When MgO (No. 216) is calculated with r2SCAN, the calculated smallest direct gap is 4.357 eV. When MgO (Fm-3m) is measured, the band gap is 7.8 eV.
When a 2D slab of HfSSe is calculated with PBE, the average two-dimensional elastic modulus E$_{2D}$ is 73.62 N/m.
When Nb$_3$VC$_2$ (No. 156) (+1.5% [1$\bar{1}$00]/[11$\bar{2}$0] shear strain) is calculated with MACE-MPA-0 (machine-learned potential), the lowest optical-branch frequency at the BZ center (negative for an imaginary mode) is 61.96 cm^-1.
We ran PBE+D3(BJ) on TiSnS$_4$ (No. 164) (pressurized to 3 GPa) and found that its average volume per atom is 19.1 Å3/atom.
When c-BN is calculated with PBE0@PBE, the calculated smallest direct gap is 11.34 eV. In experiments on BN (hexagonal (layered), P63/mmc), the smallest direct gap is 6.42 eV (film, 300 K, photocurrent excitation spectroscopy).
When InGaCl$_2$Br$_2$ (No. 12) ((100) biaxial strain, ε = -2%) is calculated with rev-vdW-DF2, the maximum first-shell bond length around indium is 3.792 Å and the relative change in the (100) interplanar spacing is 1.941 %.
We ran SevenNet-l3i5 (machine-learned potential) on Ba<sub>2</sub>MoO<sub>8</sub>RuSr<sub>2</sub> (#38) (biaxial ε<sub>∥</sub> = +2%, (001) plane) and found that its average volume per atom is 15.7 Å3/atom.
We ran PBE+D3(BJ) on Zn3S2Se (P3m1) (-2.4% biaxial strain in the (11-20) plane) and found that its calculated band gap is 1.52 eV.
We ran PBEsol on a 2D slab of PbO (under an in-plane biaxial strain of +1.5%) and found that its electron affinity (EA) is 2.19 eV.
We ran MACE-MPA-0 (machine-learned potential) on Hf2NbCN2 (I4mm) and found that its isotropic shear modulus μ (Hill approximation) is 142.1 GPa, its polycrystalline Young's modulus (Hill) is 365.3 GPa, its C$_{11}$ is 490.4 GPa, its C$_{12}$ is 224.1 GPa, its C$_{13}$ is 157.1 GPa and its C$_{33}$ is 497.8 GPa.
We ran r2SCAN on Sc$_4$In$_3$N$_7$ (No. 166) (R$\bar{3}$m ordering, 29% unlike pairs) (remark: doubtful: it includes the strain energy of another functional's geometry) and found that its total energy with respect to the R$\bar{3}$m configuration with 14% unlike-atom pairs is 7.468 meV atom⁻¹.
When SrHfNi2Sb2 (#160) is calculated with SevenNet-0 (machine-learned potential), the C$_{44}$ is 26.06 GPa.
When Mg5ZnSe6 (R3) is calculated with HSE06@PBE, the calculated band gap is 3.19 eV.
When SnGe (P63mc) (+2.4% biaxial strain in the (11-20) plane) is calculated with PBE, the average volume per atom is 31.0 Å3/atom.
When tetragonal perovskite BaTiO$_3$ is calculated with PW91 (remark: doubtful: it includes the strain energy of another functional's geometry), the structural energy difference relative to the Pm$\bar{3}$m form is -8.92 meV atom⁻¹.
When CrTaO$_4$ (No. 109) (ferromagnetic) is calculated with PBE0, the largest atomic spin magnetic moment is 2.882 μ_B.
When W$_3$MoTe$_8$ (No. 187) (+3% biaxial strain in (0001), no Poisson relaxation) is calculated with rev-vdW-DF2, the CBM effective mass is 0.74 mₑ.
When WRe (No. 221) (pressurized to 16 GPa) is calculated with SCAN, the calculated band gap is 0.00 eV.
We ran PBEsol on half-Heusler MnNiSb (F-43m) and found that its net spin moment is 1.33 μ_B/atom. In the lab, MnNiSb (F-43m) shows a saturation moment per atom of 1.28 μB (C1b).
We ran SevenNet-l3i5 (machine-learned potential) on Mg8S7Se (P3m1) (+1% uniaxial strain along [1-100]) and found that its total energy per atom referenced to zero strain is 0.400 meV atom⁻¹ and its uniaxial tensile stress (negative in compression) is 0.549 GPa.
When LuAlO$_3$ (No. 194) is calculated with PBEsol, the directional harmonic mean hole mass ⟨1/m$_h$*⟩⁻¹ is 1.169 mₑ.
When MnBi$_2$S$_4$ (No. 166) is calculated with vdW-DF2, the net spin moment is 0.71 μ_B/atom.
When Sn$_5$SSe$_5$Te$_4$ (No. 156) (fixed Pt$_5$SSe$_5$Te$_4$ cell) is calculated with r²SCAN+rVV10 (remark: doubtful: the average over energy may be far from the value at the Fermi level itself, and can even change the other way), the density of states within about 0.4 eV of the Fermi energy is 0.304 states/eV per atom.
We ran LDA on W (No. 229) and found that its K$_0$ is 336 GPa. In experiments on it, the bulk modulus is 300 GPa (single crystal, from single-crystal elastic constants).
We ran HSE06 on a sheet of Bi3SbTe6 (-1.5% biaxial strain in its plane) and found that its calculated band gap is 1.37 eV.
We ran PET-OMat-S (machine-learned potential) on purple plague (AuAl2) (Fm-3m) (at 1.5 GPa) and found that its average volume per atom is 18.1 Å3/atom. In the lab, AuAl2 (Fm-3m) at ambient pressure shows a volume of 18.00 Å³/atom (diffraction).
We ran SevenNet-0 (machine-learned potential) on CaTl$_2$Si$_2$ (No. 99) ((110) biaxial strain, ε = -0.5%) and found that its total energy per atom referenced to zero strain is 0.249 meV atom⁻¹ and its mean in-plane normal stress in the tension-positive convention is -0.263 GPa.
We ran LDA on GeS (No. 225) and found that its Debye temperature derived from elastic moduli is 438.4 K.
We ran PBE on BaMgSe2 (R-3m) (at 6 GPa) and found that its average volume per atom is 25.5 Å3/atom.
We ran r²SCAN+D3(BJ) on Mg$_2$HfSiO$_6$ (No. 146) and found that its calculated smallest direct gap is 5.732 eV.
We ran PET-OMat-S (machine-learned potential) on Sr$_2$HfTiO$_6$ (No. 25) and found that its average volume per atom is 13.4 Å3/atom.
We ran PBE on Co$_2$PdPtNi$_2$ (No. 156) (+1.6% [0001] uniaxial strain) and found that its density of states within about 0.2 eV of the Fermi energy is 1.177 states/eV per atom, its spin polarization ratio near the Fermi energy is -72.01 % and its largest atomic spin magnetic moment is 1.825 μ_B.